First-principles data

Lu2TaNbO8 (P2), on the lattice of Gd2TaNbO8 by HSE06+BSE (remark: doubtful) → binding energy of the lowest Q = 0 exciton 1.359 eV, energy of the lowest optically active exciton 4.522 eV
Ni2Pd2Cu (Cmcm) by SevenNet-0 (machine-learned potential) → E$_{f}$ 0.02 eV per atom
AlPSiS (#156) by r²SCAN+D3(BJ) → E$_{f}$ -0.62 eV per atom
MnWC$_{2}$ (#194), using the MnWN$_{2}$ cell parameters by PBEsol+DMFT → maximum PM-phase persistent d-shell moment 0.701 μ_B, max. instantaneous d moment 2.058 μ_B, quasiparticle mass enhancement 1.751
NaLiHfF$_{6}$ (#149) by DFT (PBEsol) → computed minimum direct energy gap 7.761 eV
C$_{26}$H$_{8}$F$_{4}$N$_{4}$S$_{2}$ (#14), at 1 GPa by DFT (r2SCAN) → computed minimum direct energy gap 0.379 eV
Ru2CoPt4Cu (P4/mmm), -1.5% biaxial strain in the (001) plane by DFT (r2SCAN) → net magnetization 0.73 μ_B/atom
GaAl$_{2}$C (#194) by AM05 → E$_{f}$ -0.02 eV per atom
Pb$_{3}$O$_{4}$ (#55), (001)-plane biaxial strain: +1%, cell clamped out of plane by HSE12s → electron band mass 0.48 m_0
C6H2B2Cl2O4 (P-1), at 4 GPa by r²SCAN+D3(BJ) → softest optical mode frequency at q = 0 (negative if unstable) 96.32 cm^-1
Sr$_{2}$CdPd$_{4}$Sb$_{3}$ (#115) by DFT (PBEsol) → E$_{f}$ -0.76 eV per atom
TiCoSi (#189) by vdW-DF-cx → density of states within about 0.2 eV of the Fermi energy 0.716 states/eV per atom
NbW8 (I4/mmm) by PET-OMat-S (machine-learned potential) → atomic volume 16.4 A^3/atom
MnNi$_{6}$Zn (#123) by MS1 → net magnetization 0.82 μ_B/atom
Pb$_{5}$S$_{2}$SeTe$_{2}$ (#107) by hybrid DFT (HSE06) → computed VBM–CBM gap 1.00 eV
B2 CoFe, uniaxial [001] strain of +1.6% by EAM (force field) → atomic volume 11.4 A^3/atom; vs measured: unstrained CoFe (Pm-3m): volume 11.66 Å³/atom (diffraction)
Hf$_{2}$S$_{2}$SeTe (#11), using the Pt$_{2}$S$_{2}$SeTe cell parameters by BEEF-vdW → density of states within about 0.4 eV of the Fermi energy 0.383 states/eV per atom
C4H7BrINTe2 (Cc) by DFT (PBEsol) → hole conductivity effective mass (directional harmonic mean) 2.265 m_0
InGa$_{4}$P$_{2}$Sb$_{3}$ (#44) by v2-sregTM → computed VBM–CBM gap 0.00 eV
Mg2Zn2Se3Te (P3m1) by hybrid DFT (HSE06) → computed VBM–CBM gap 1.69 eV
Ta$_{6}$CrMo$_{5}$ (#71), (010) plane strained biaxially by -1.5% by DFT (r2SCAN) → unit-cell edge length a 4.450 Å, lattice parameter b 6.480 Å, c-axis length 13.37 Å, ρ$_{calc}$ 13.93 g cm⁻³, average nearest-neighbor distance 2.734 Å, shortest Cr–neighbor distance in the first coordination shell 2.729 Å
CdHgSe$_{2}$ (#123), using the CdHgS$_{2}$ cell parameters by DFT (LDA) → elastic Debye temperature θ$_{D}$ 258.1 K
Zr$_{5}$Se$_{4}$ (#87), uniaxial [110] strain of +1% by PET-MAD-S 1.6 (machine-learned potential) → energy difference ΔE with respect to the unstrained lattice 0.768 meV/atom, uniaxial stress (tension positive) 1.100 GPa
CaTiF$_{6}$ (#225), (001) plane strained biaxially by +1% by DFT (r2SCAN) (remark: doubtful) → hole conductivity effective mass (directional harmonic mean) 4.923 m_0
RbZnAuTe2 (Cmme), +2.4% biaxial strain in the (010) plane by DFT (PBEsol) → atomic volume 33.0 A^3/atom
MgCd7SeTe7 (Pmm2) by DFT (PBEsol) → E$_{f}$ -0.46 eV per atom
Zr$_{6}$NiGe$_{2}$ (#189) by PBEsol+DMFT → computed VBM–CBM gap 0.00 eV
PtSn$_{4}$ (#68), under uniaxial strain of +1% in the [100] direction, other dimensions fixed by DFT (PBEsol) → density of states within about 0.2 eV of the Fermi energy 0.314 states/eV per atom, energy difference ΔE with respect to the unstrained lattice 1.020 meV/atom, uniaxial stress (tension positive) 1.367 GPa
TaZn$_{2}$ (#227) by PBEsol+SOC → computed VBM–CBM gap 0.00 eV
LiAgTlAlS$_{4}$ (#82) by hybrid DFT (HSE06) → ρ$_{calc}$ 4.381 g cm⁻³, average nearest-neighbor distance 2.355 Å, unit-cell edge length a 5.740 Å, c-axis length 10.92 Å, average distance from the Li site to its 4 nearest neighbors 2.435 Å
Y$_{3}$RuPb$_{3}$Ge$_{2}$ (#189), using the Y$_{3}$RuGa$_{3}$Ge$_{2}$ cell parameters by r²SCAN+SOC (remark: doubtful) → density of states within about 0.2 eV of the Fermi energy 0.407 states/eV per atom
BaVMnP$_{2}$ (#119) by PET-OMat-S (machine-learned potential) → C$_{44}$ 44.55 GPa, Voigt-Reuss-Hill Poisson ratio ν$_{VRH}$ 0.210, longitudinal sound speed in the polycrystalline material 4.643 km/s, v$_{t}$ (polycrystal) 2.812 km/s, elastic Debye temperature θ$_{D}$ 340.3 K